Experimentally, CdSe (P63mc) has a volume of 28.05 Å³/atom (diffraction). When rock-salt CdSe is calculated with PET-OMat-S (machine-learned potential), the volume is 24 Å^3/atom.

We ran PET-OMAD-S (machine-learned potential) on HfSc$_{2}$N$_{3}$ [Immm] and found that its volume is 11 Å^3/atom.

We ran DFT-r2SCAN on K$_{2}$NaAlP$_{2}$ [Ibam] (remark: doubtful: it includes the strain energy of another functional's geometry) and found that its formation enthalpy is -0.7 eV/atom.

When a two-dimensional (2D) nanosheet of Bi$_{2}$Sb$_{2}$SeS$_{2}$Te$_{3}$ is calculated with RPBE+D3, the valence band maximum below the vacuum level is 5.3 eV.

As measured, Nb (Im-3m) has a mean surface energy of 2.1 J/m² (high temperature, near melting point). We ran EAM (force field) on the (110) surface of Nb [Im-3m] (7.0 Å film) and found that its E$_{surf}$ is 2.1 J m⁻².

We ran GFN1-xTB (tight binding) on a neutral Nb vacancy (7-fold site) in Nb5Se4 [I4/m] (27-atom cell) and found that its electronic DOS in a window of about ±0.4 eV centered on the Fermi energy is 1.423 states/eV per atom.

When a two-dimensional (2D) nanosheet of MoSTe [R3m] (1 monolayer) is calculated with DFT (LDA) (remark: doubtful), the valence band maximum below the vacuum level is 6.2 eV.

We ran DFT-PBE on Y$_{6}$GaBCPb [P4mm] (remark: doubtful: it includes the strain energy of another functional's geometry) and found that its Y$_{6}$GaB$_{2}$Pb–Y$_{6}$GaC$_{2}$Pb mixing energy (P4/mmm endmembers as reference) is -3.718 meV per atom.

We ran DFT-PBE on LaNiSi [I4$_{1}$md] and found that its electronic DOS in a window of about ±0.2 eV centered on the Fermi energy is 0.770 states/eV per atom.

We ran PET-OMat-S (machine-learned potential) on a neutral Mg vacancy in orthorhombic MgGeN2 [Pna21] (32-atom cell, from the pure elements) and found that its E$_{f}$ is 6.3 eV.

When KAlF$_{4}$ [I$\bar{4}$m2] is calculated with DFT-PBE, the lattice parameter a is 7.315 Å, the cell parameter along the c axis is 3.764 Å, the calculated density is 2.343 g/cm3, the mean nearest-neighbour distance is 1.892 Å and the separation of the closest pair of atoms is 1.705 Å.

We ran SevenNet-l3i5 (machine-learned potential) on Al2InGaO6 [R3] and found that its C$_{44}$ is 87.28 GPa, its maximum zone-centre phonon frequency ω$_{max}$ of the modelled cell is 681.1 cm⁻¹, its In$_{3}$GaO$_{6}$–Al$_{3}$GaO$_{6}$ mixing energy (R3 endmembers as reference) is 37.70 meV per atom, its Voigt-Reuss-Hill Poisson ratio ν$_{VRH}$ is 0.282, its isotropic aggregate V$_{P}$ is 7.644 km s⁻¹ and its isotropic aggregate V$_{S}$ is 4.214 km s⁻¹.

We ran PET-OMat-S (machine-learned potential) on Pb$_{2}$TeS [P4/mmm] and found that its volume is 32 Å^3/atom.

In experiments on CdO (Fm-3m), the mean surface energy is 0.5 J/m² (rough surface enthalpy from heat of dissolution of powder, heat of solution calorimetry). We ran MACE-MPA-0 (machine-learned potential) on CdO (110) [F$\bar{4}$3m] (thickness t = 5.4 Å) and found that its E$_{surf}$ is 0.7 J m⁻².

We ran DFT-PBE on KGdOSe [R3m] and found that its lattice parameter a is 3.845 Å, its cell parameter along the c axis is 21.42 Å, its calculated density is 5.290 g/cm3, its mean nearest-neighbour distance is 2.698 Å and its separation of the closest pair of atoms is 2.417 Å.

We ran DFT-PBE on Fe$_{5}$Ni [Cmmm] and found that its lattice parameter a is 4.032 Å, its b is 8.621 Å, its cell parameter along the c axis is 4.034 Å, its calculated density is 8.002 g/cm3, its mean nearest-neighbour distance is 2.472 Å and its separation of the closest pair of atoms is 2.467 Å.